Simulation summary

formula	symmetry	case	method	remark	result	experiment
Sr2Al3	Cmcm	-	BLYP	-	D(E) averaged from about 0.4 eV below to about 0.4 eV above E_F 0.654 states/eV per atom	-
CaCuO2(110)	Cmmm, No. 65	13.5 Å film	DFT-r2SCAN	-	surface energy 1.33 J/m2	-
Ca6Zn5Ga	Cmmm	(010) surface, 15.3 Å film	DFT-r2SCAN	-	D(E) averaged from about 0.2 eV below to about 0.2 eV above E_F 0.683 states/eV per atom	-
C2CuK	P4/mmm, No. 123	-	MS2	-	electron band mass 0.54 m0	-
Ta2NbC3	Cmcm	(001) surface, 4.4 Å film	DFT-PBEsol	-	workfunction 3.41 eV	-
Al2MoTi3	P-3m1, No. 164	-	DFT-PBEsol	-	K_0 147 GPa	-
Mg2Si	P-62m	(10-10) surface, 12.2 Å film	PET-MAD-S 1.6 (machine-learned potential)	-	surface energy 0.92 J/m2	-
GaTi2	Cmcm, No. 63	-	PET-OMat-S (machine-learned potential)	-	atomic volume 16.3 Å3/atom	GaTi2 (P63/mmc): volume = 16.15 Å³/atom (diffraction)
TiNb3CN3	Pm-3m	neutral Nb-on-Ti antisite, 32-atom cell, from the pure elements	DFT-r2SCAN	-	E_form 1.48 eV	-
MgSb2P2O10	P1	Ge substituting for P (site 1 of 2), 1 in 6	DFT-PBEsol	-	total magnetization of the cell 1 μB; highest spin moment of any atom 0.158 μB	-
NSnY2	P6_3/mmc, No. 194	O_{N} center, 1 in 8	MS0	doubtful: it includes the strain energy of another functional's geometry	energy of substitution -2.29 eV	-
AsCu3SSe3	Cm, No. 8	Bi_{As} center, 1 in 4	DFT (LDA)	-	D(E) averaged from about 0.4 eV below to about 0.4 eV above E_F 0.441 states/eV per atom	-
K2N6NiO12Sr	Fm-3, No. 202	neutral V_{K} center, 44-atom cell, from the pure elements	DFT-r2SCAN	-	E_form 4.21 eV	-
Pd13Si2	P-1	-	DFT-r2SCAN	-	computed E_gap 0.00 eV	-
epsilon-nickel nitride(11-20)	-	9.1 Å film	DFT-PBEsol	-	computed E_gap 0.00 eV	-
NbSi(001)	P2_13, No. 198	5.0 Å film	PET-MAD-S 1.6 (machine-learned potential)	-	surface energy 2.02 J/m2	-
Ca4La(11-20)	R-3m, No. 166	7.6 Å film	DFT-PBEsol	-	workfunction 2.79 eV	-
Ag5Pd6Sn	P2/m, No. 10	-	WC	-	D(E) averaged from about 0.4 eV below to about 0.4 eV above E_F 0.308 states/eV per atom	-
Fe3Co3Ni	I4mm	(110) surface, 5.2 Å film	DFT-PBEsol	-	surface energy 2.86 J/m2	-
CuIr2O6	P4_2/mnm, No. 136	S_{O} center (site 1 of 2), 1 in 24	DFT-HSE06	doubtful: the cells may differ in a second way, such as a distortion that only some of them made, so their differences needn't come from the stated change	energy of substitution 1.32 eV	-
SeV2	P4/nmm, No. 129	-	r2SCAN+D3(BJ)	-	lattice parameter a 3.128 Å; c-axis lattice parameter 9.485 Å	-
Fe2Ir5Ni2	-	(001)-oriented slab, about 11 Å thick (on the ordered crystal's own axes), with Ru for the outermost Fe	DFT-PBEsol	-	workfunction 5.33 eV	-
AsSbSc2	R-3m, No. 166	Te_{Sb} center, 1 in 7	DFT-HSE06	-	D(E) averaged from about 0.4 eV below to about 0.4 eV above E_F 0.140 states/eV per atom	-
monoclinic gallium(III) sulfide	Cc, No. 9	Mn_{Ga} center (site 1 of 2), 1 in 24	DFT-PBEsol	-	energy of substitution 1.28 eV	-
Al4As4Ga3N3	Imm2, No. 44	-	DFT (LDA)	doubtful: it includes the strain energy of another functional's geometry	formation energy from the elements -0.44 eV atom⁻¹	-
Al3VZr2	R-3m, No. 166	Ge_{Al} center, 1 in 12	r2SCAN+SOC	-	D(E) averaged from about 0.4 eV below to about 0.4 eV above E_F 0.812 states/eV per atom	-
HfN4Ti4	I4/m, No. 87	Bi_{Ti} center, 1 in 16	r2SCAN+SOC	-	D(E) averaged from about 0.4 eV below to about 0.4 eV above E_F 0.449 states/eV per atom	-
MgTe (magnesium telluride)	R-3m, No. 166	neutral He_{i} center, 28-atom cell, Mg-rich	HSE06+D3(BJ)	doubtful: it includes the strain energy of another functional's geometry	E_form 0.28 eV	-
Al8Au4CaSi	P4mm, No. 99	neutral V_{Au} center (site 1 of 4), 28-atom cell, from the pure elements	r2SCAN+rVV10	-	E_form 2.96 eV	-
TiNiAl2	P3m1	(11-20) surface, 9.8 Å film	DFT-HSE06	doubtful: it includes the strain energy of another functional's geometry	surface energy 1.49 J/m2	-
In4Ga3Te6Se	P-1	-	DFT-PBEsol	-	Debye temperature (elastic) 195.4 K	-
In2LaMg6	P4/mmm, No. 123	neutral V_{In} center, 36-atom cell	DFT-r2SCAN	-	D(E) averaged from about 0.4 eV below to about 0.4 eV above E_F 0.420 states/eV per atom	-